Calculations on InGa₂AlP₄ (Pm) ((010) in-plane biaxial strain of +1.5%, no out-of-plane cell relaxation) with PBEsol yield a theoretical direct band gap of 0.798 eV.
Calculations on AlBN₂ (P3m1) with rev-vdW-DF2 yield a unit cell dimension a of 2.795 Å, a c-axis length of 14.52 Å, a mass per unit volume of 3.337 g/cm³ and an average nearest-neighbour interatomic distance of 1.703 Å.
With PBE, we obtain for Hf₂CoP₂ (P6₃/mmc) a net spin moment of 0.06 Bohr magnetons per atom.
With WC, we obtain for a sheet of ZrSSe (on the lattice of PtSSe) a theoretical bandgap of 0.33 eV.
Calculations on wurtzite SiGe (P6₃mc) with PBE yield a lowest ω_opt(Γ) (< 0 if imaginary) of 72.33 1/cm.
Calculations on BiSi₂NbO₈ (I4̄m2) (+1.5% uniaxial strain parallel to [001]) with PBE yield a theoretical bandgap of 1.01 eV.
With PBEsol+D3, we obtain for BiSBr (Pnma) (constrained to the BiSCl lattice) a theoretical direct band gap of 1.763 eV. Experiment gives BiSBr (Pnma) a smallest direct gap of 1.97 eV (nanostructure, diffuse reflectance).
With PBE, we obtain for ZrPdSn (F-43m) a lowest ω_opt(Γ) (< 0 if imaginary) of 167.5 1/cm.
With PET-OMAD-S (machine-learned potential), we obtain for face-centered cubic Rh a bulk modulus B0 of 275 GPa. In the lab, it shows a bulk modulus of 267 GPa (fcc, 300 K).
With LDA, we obtain for HfSiO₄ (I4₁md) (constrained to the GeSiO₄ lattice) (remark: doubtful) a theoretical bandgap of 3.54 eV. In the lab, unstrained HfSiO4 (amorphous) shows a band gap of 6.0 eV.
Calculations on AgAl (Pmmn) (+2.4% biaxial strain in the (010) plane, other dimensions held) with PBE (remark: without LO-TO splitting) yield a highest-frequency Γ mode without LO–TO splitting of 250 1/cm.
Calculations on an isolated sheet of Zr₂Se₃S₃ with PBE (remark: doubtful) yield a valence band maximum below the vacuum level of 5.12 eV.
Calculations on MgZnS₂ (P4̄m2) with HSE06@PBE yield a theoretical direct band gap of 3.610 eV.
With SevenNet-l3i5 (machine-learned potential), we obtain for fluorite-type CoSi₂ (Fm3̄m) (-1% equibiaxial strain in (111)) a lowest ω_opt(Γ) (< 0 if imaginary) of 288.9 1/cm.
Calculations on Cs₂AuInBr₆ (P4/mmm) (constrained to the Cs₂AuInI₆ lattice) with PBEsol yield an average nearest-neighbour interatomic distance of 3.026 Å and an average distance from the Br site to its 2 nearest neighbors of 2.921 Å.
Calculations on CuPt-type InGaAs₂ (+4.5% equibiaxial strain in (0001)) with PBE+D3(BJ) yield an E_strain of 37.24 meV per atom and an average in-plane stress (σxx + σyy)/2 (tensile > 0) of 4.802 GPa.
Calculations on bcc Nb with PBEsol yield a volume of 17.5 Å3/atom. Experiment gives Nb (Im-3m) a volume of 17.98 Å³/atom (diffraction).
Calculations on Ga₂PAs (Cm) (+3% uniaxial strain parallel to [100]) with PBEsol yield a maximum distance from P to its first-shell neighbors of 2.416 Å and an average transverse strain of -0.697 %.
Calculations on V₅B₂Si T2 phase (+2% uniaxial strain parallel to [110]) with r2SCAN yield an average transverse strain of -0.415 %.
With GLLB-SC, we obtain for rutile SnO2 (P42/mnm) a harmonic mean of the directional hole effective masses of 1.692 m0.
With PET-OMAD-S (machine-learned potential), we obtain for LiRhIn2 (Fm-3m) a polycrystalline longitudinal elastic wave velocity vl of 4.176 km s⁻¹, a polycrystalline shear wave velocity of 2.112 km s⁻¹ and an elastic Debye temperature θD of 276.5 K.
With WC, we obtain for TlGaBi₂ (P4/mmm) (at 3 GPa) (remark: doubtful) a mean density of states in a window of roughly ±0.2 eV centred on EF of 0.434 states/eV per atom.
Calculations on Mn₂P₂S₃Se₃ (Cm) (-1% equibiaxial strain in (001)) with PBE0 (remark: doubtful: the step to a band edge, which was taken from another method's bands, may not hold here) yield a theoretical direct band gap of 3.049 eV.
Calculations on soda niter (NaNO₃) with PBE (remark: without LO-TO splitting) yield a highest-frequency Γ mode without LO–TO splitting of 1369 1/cm. Experimentally, NaNO3 (R-3c) has a highest zone-centre phonon of 1384 cm⁻¹ (powder, film, micro-Raman).